crystal	symmetry	observed	theory	average volume per atom [Å³ per atom]
Mg3Pt2Ag	P4/mmm	-	r2SCAN	16.3
TaMo2Fe9	R-3m	-	r2SCAN	13.0
AgFe2Cl6	C2	-	r2SCAN+U+rVV10	25.1
CuPd3Te6	R3	-	r2SCAN	24.6
Fe2NiIr5	I4/mmm	-	r2SCAN	13.4
CsCeCr2O8	C2/m	-	r2SCAN+U	20.2
CuU2Si2O10(OH)2·6H2O	P-1	-	r2SCAN	10.4
Y3PdSi3	Imm2	-	r2SCAN	21.2
CaLa2Ni2Pt7	R-3m	-	r2SCAN	18.3
Ra2GdNpO6	Fm-3m	-	r2SCAN+U	17.3
LaPd5Sn	P4/mmm	-	r2SCAN	18.8
Na4In3RuO8	R-3m	-	r2SCAN	12.0
CaLaAu4	Imm2	-	r2SCAN	23.2
zinc orthoborate (Zn3(BO3)2)	P-1	Zn3(BO3)2 (Cc): volume 11.16 Å³/atom (diffraction)	r2SCAN	11.3
AgCuMnF6	P42nm	-	r2SCAN+U	12.8
KZn2TlSb2	P-3m1	-	r2SCAN+rVV10	29.6